With HSEsol, we obtain for a 2D slab of Sb2Se2Te in R-3m (3 monolayers) an ionization energy of 5.3 eV.
With r²SCAN, we obtain for H_{i}^0 in 3R graphite (C) (biaxial ε_∥ = -0.75% on (0001), 32 atoms/cell) (remark: doubtful) a net spin magnetisation per cell of 0.490 μB and a highest spin moment of any atom of 0.060 μB.
Calculations on v_{Si}^0 (next to 2 Si, 3 Ti and 4 Zr) in ordered Zr0.5Ti0.5Si in Pmc2_1 (32-site supercell) with GGA-PBE yield a mean density of states in a window of roughly ±0.4 eV centred on E_F of 0.527 states/eV per atom.
Calculations on the (110) surface of TiNbCN in P4/mmm (8.8 Å film) with WC yield a WF of 3.3 eV.
Calculations on the (0001) surface of trigonal Te in P3121 (9.9 Å film) with GGA-PBEsol (remark: doubtful: it includes the strain energy of another functional's geometry) yield a surface energy of 0.4 J/m².
With rev-vdW-DF2, we obtain for Bi2SbGaTe6 in Cm an E_f of -0.2 eV atom⁻¹.
With SCAN, we obtain for v_{Co}^0 in CoNiCu in I4mm (relative to the pure elements, supercell of 27 atoms) (remark: doubtful: it includes the strain energy of another functional's geometry) an energy of formation of 1.3 eV.
With PBE+D3(BJ), we obtain for As_{Se} in a sheet of GeSe (in-plane biaxial strain ε = -1%, substitution fraction 1/16) (remark: doubtful) a CBM depth below vacuum of 4.4 eV.
With SevenNet-0 (machine-learned potential), we obtain for Se_{S}^0 in ordered CdS0.5Se0.5 in R-3m (relative to the pure elements, supercell of 28 atoms) an energy of formation of 0.0 eV.
With GGA-PBEsol, we obtain for Pt_{Ag} in AgCuIn4 in I422 (substitution level 1/4) a substitution energy E_sub of -1.3 eV.
With DFT-LDA, we obtain for the Al2MnCu(110) surface in P4/mmm (slab thickness = 5.9 Å) a net magnetization of 0.7 μB/atom.
With rev-vdW-DF2, we obtain for GeIn2Te4 in R3m a mean atomic volume of 30 Å^3/atom.
With r2SCAN+D3(BJ), we obtain for Ga_{Si} in SiC in R-3m (substitution level 1/14) (remark: doubtful: it includes the strain energy of another functional's geometry) a substitution energy E_sub of 1.5 eV.
With PET-OMAD-S (machine-learned potential), we obtain for C_{B}^0 in LiB2C4 in Cmmm (relative to the pure elements, supercell of 28 atoms) an energy of formation of -1.1 eV.
With r2SCAN+D3(BJ)-ATM, we obtain for Mg_{Li} in B1 LiCl (substitution level 1/27) a net spin magnetisation per cell of 1 μB and a highest spin moment of any atom of 0.319 μB.
Calculations on the AgCu(001) surface in C2/m (slab thickness = 17.2 Å) with vdW-DF-C09 yield a WF of 4.4 eV.
Calculations on CoPdNi6Ge4Si4 in Cm with DFT-LDA (remark: doubtful: it includes the strain energy of another functional's geometry) yield a mixing energy relative to PdNi3Ge2Si2 and CoNi3Ge2Si2 in the Pm structure of 3.572 meV/atom.
Calculations on Pd16SbPI2 in I-4 with GGA-PBE yield a mean density of states in a window of roughly ±0.4 eV centred on E_F of 0.546 states/eV per atom and a mixing energy relative to Pd8PI and Pd8SbI in the P-4 structure of 6.270 meV/atom.
With PET-OMAD-S (machine-learned potential), we obtain for wurtzite AlSb in P6_3mc an E_f of -0.1 eV atom⁻¹. Experiment gives AlSb (cubic, F-43m) a formation enthalpy of -50.2 kJ/mol (298 K).
With GGA-PBE, we obtain for v_{O}^0 in Ca4PBiO in I4mm (relative to the pure elements, supercell of 35 atoms) an energy of formation of 6.3 eV.
With GGA-PBE, we obtain for Mg substituting for In in InAlPSb in P3m1 (25% Mg) a cell length a of 4.151 Å, a cell parameter along the c axis of 7.265 Å, a mean dopant-site bond length (CN = 4) of 2.666 Å and a relative change in mean atomic volume of -3.016 %.
Calculations on the CoAuSi2(010) surface in Pmn2_1 (slab thickness = 11.0 Å) with PW91 yield a WF of 4.6 eV.
With GGA-PBE, we obtain for ordered HfSn0.5Si0.25Ge0.25O4 in Pmmm a hole conductivity effective mass (directional harmonic mean) of 1.736 m₀, a modulus of rigidity (Hill average) of 99.46 GPa, a VRH-averaged elastic modulus E of 256.1 GPa, a maximum zone-centre vibrational frequency of the computational cell of 778.5 cm-1, a mixing energy relative to Hf2SnSiO8 and Hf2SnGeO8 in the Immm structure of 3.078 meV/atom and a Poisson's ratio (Hill) of 0.287.
With HSE, we obtain for LiZnPS4 in I-4 a calculated widest band gap in the vicinity of the Fermi level of 3.904 eV and a calculated E_LUMO − E_HOMO of 3.904 eV. Experimentally, it has a band gap of 3.38 eV (powder, optical gap).